{"formula": "monoclinic In9B", "sg": "P21/m", "xc": "DFT-r2SCAN", "volume [A^3/atom]": 24.6}
{"formula": "trigonal ZrNbMoS5", "sg": "P3m1", "xc": "r2SCAN+rVV10", "magnetic moment [μB/atom]": 0.00}
{"formula": "orthorhombic SnSb2Se3S", "sg": "Pnma", "xc": "r2SCAN+rVV10", "mass density [g/cm3]": 5.48, "decomposition energy (negative if stable) [meV atom⁻¹]": 26, "atomisation energy per atom [eV/atom]": 3.22}
{"formula": "MnScInAlO6", "sg": "P31m", "xc": "DFT-r2SCAN", "remark": "the magnetic order is undecided", "magnetic moment [μB/atom]": 0.13}
{"formula": "monoclinic Cd3Fe9O16", "sg": "Pm", "xc": "r2SCAN+U", "shear modulus G [GPa]": 52, "modulus of elasticity [GPa]": 141}
{"formula": "FeNiAs", "sg": "P4/nmm", "case": "double counting: fixed, bands: r2scan, kelvin: 600", "xc": "r2SCAN+DMFT at 600 K with a fixed double counting", "proportion of states on the magnetic ions at the poorer edge of the DMFT band gap, defined as 0 if the gap is absent or set by a broad band [%]": 0.00}
{"formula": "cubic Ce3HfO8", "sg": "Pm-3m", "xc": "DFT-r2SCAN", "formation energy from the elements [eV/atom]": -3.68}
{"formula": "triclinic Cs12P4O3Se5S8", "sg": "P1", "case": "(1-11) surface", "xc": "DFT-r2SCAN", "E_surf [J/m²]": 0.17}
{"formula": "MnSi2", "sg": "Cmcm", "xc": "DFT-r2SCAN", "mass density [g/cm3]": 5.20, "atomisation energy per atom [eV/atom]": 4.18, "Fermi-level density of states [per eV per atom]": 0.336, "expt.": "MnSi2 (tetragonal): density 5.24 g/cm³"}
{"formula": "lanthanum orthoferrite (LaFeO3)", "xc": "r2SCAN+U", "mass density [g/cm3]": 6.60, "decomposition energy (negative if stable) [meV atom⁻¹]": -81, "expt.": "density 6.705 g/cm³ (orthorhombic perovskite, Pbnm, powder, XRD Rietveld refinement)"}
{"formula": "trigonal CuGa2VN4", "sg": "P-3m1", "xc": "DFT-r2SCAN", "mass density [g/cm3]": 5.78, "decomposition energy (negative if stable) [meV atom⁻¹]": 261, "atomisation energy per atom [eV/atom]": 4.58, "Fermi-level density of states [per eV per atom]": 0.34}
{"formula": "K3BI6", "sg": "C2/m", "xc": "DFT-HSE06", "calculated band gap Eg [eV]": 2.89}
{"formula": "monoclinic Sb2SiSe5", "sg": "C2/m", "xc": "HSE06+D3", "calculated minimum vertical gap between the valence and conduction bands [eV]": 0.92, "mass density [g/cm3]": 5.37}
{"formula": "monoclinic Cu2NiF8", "sg": "P2/c", "xc": "r2SCAN+U", "calculated minimum vertical gap between the valence and conduction bands [eV]": 1.23}
{"formula": "monoclinic Ra2SiO4", "sg": "C2/c", "xc": "DFT-HSE06", "calculated minimum vertical gap between the valence and conduction bands [eV]": 4.91}
{"formula": "orthorhombic NbOBr2F", "sg": "Imm2", "xc": "rev-vdW-DF2", "volume [A^3/atom]": 24.4}
{"formula": "orthorhombic BaTaO2N", "sg": "Pmc21", "case": "(010) surface", "xc": "r2SCAN+rVV10", "E_surf [J/m²]": 1.35}
{"formula": "monoclinic Pd2InF7", "sg": "P21/c", "xc": "DFT-r2SCAN", "formation energy from the elements [eV/atom]": -1.92}
{"formula": "triclinic K2Na3B3", "sg": "P-1", "xc": "DFT-r2SCAN", "magnetic moment [μB/atom]": 0.00}
{"formula": "monoclinic LaW2N3", "sg": "C2/m", "xc": "DFT-r2SCAN", "mass density [g/cm3]": 12.16, "decomposition energy (negative if stable) [meV atom⁻¹]": 172, "atomisation energy per atom [eV/atom]": 6.55, "Fermi-level density of states [per eV per atom]": 0.07}
{"formula": "monoclinic K2SeI6", "sg": "P21/c", "xc": "r2SCAN+rVV10", "volume [A^3/atom]": 38.7}
{"formula": "CsTl2Fe3O6", "sg": "P321", "xc": "r2SCAN+rVV10", "calculated band gap Eg [eV]": 1.97}
{"formula": "trigonal ScBe2CN", "sg": "P3m1", "xc": "a learned potential, on a structure that the potential relaxed and DFT didn't", "volume after relaxation with a machine-learning interatomic potential instead of DFT [A^3/atom]": 8.61, "ΔEf with both energy and relaxation from an ML potential instead of DFT [eV/atom]": -0.957, "energy relative to competing phases from a machine-learning potential, on a geometry optimized with the potential but not with DFT [meV atom⁻¹]": 103}
{"formula": "LaGa3N4", "sg": "Pbca", "case": "no spin", "xc": "DFT-r2SCAN", "calculated band gap Eg [eV]": 2.52}
{"formula": "Ba5Ru2O9(O2)", "sg": "C2/c", "xc": "DFT-r2SCAN", "maximum magnetic moment on an individual atom [μ_B]": 1.42, "saturation magnetization [T]": 0.00, "energy advantage of parallel spin alignment over the best alternative arrangement [meV per magnetic atom]": -36}
{"formula": "triclinic Fe3Si4O12", "sg": "P-1", "xc": "r2SCAN+U+rVV10", "mass density [g/cm3]": 3.48}
{"formula": "CoGaSb2", "sg": "Cmcm", "xc": "r2SCAN+rVV10", "mass density [g/cm3]": 7.37, "decomposition energy (negative if stable) [meV atom⁻¹]": 392, "atomisation energy per atom [eV/atom]": 3.19, "Fermi-level density of states [per eV per atom]": 0.33}
{"formula": "L10 CoNi", "sg": "P4/mmm", "xc": "DFT-r2SCAN", "incompressibility [GPa]": 224}
{"formula": "BaZnSbTe4", "sg": "C2", "xc": "DFT-r2SCAN", "calculated band gap Eg [eV]": 0.67}
{"formula": "tetragonal CaMn2As2", "sg": "I4/mmm", "case": "couplings: orders-hse06, transition: Néel, kelvin: 300", "xc": "HSE06 fit to orders, Monte Carlo", "remark": "classical, and 851 K with the quantum factor", "Néel temperature from HSE06 energy mapping [K]": 591, "expt.": "CaMn2As2 (P-3m1): Néel temperature 62 K (give or take 3, by heat capacity, on a single crystal)"}
{"formula": "tetragonal BeNiHfS4", "sg": "P4122", "xc": "r2SCAN+rVV10", "volume [A^3/atom]": 17.3}
{"formula": "rhombohedral Hf6CrMn3Ga2N2", "sg": "R-3m", "case": "element: N, hole: whole", "xc": "r2SCAN, with a whole hole", "absorption cross-section at the first N K-edge peak with a full core hole [Mb]": 1.837}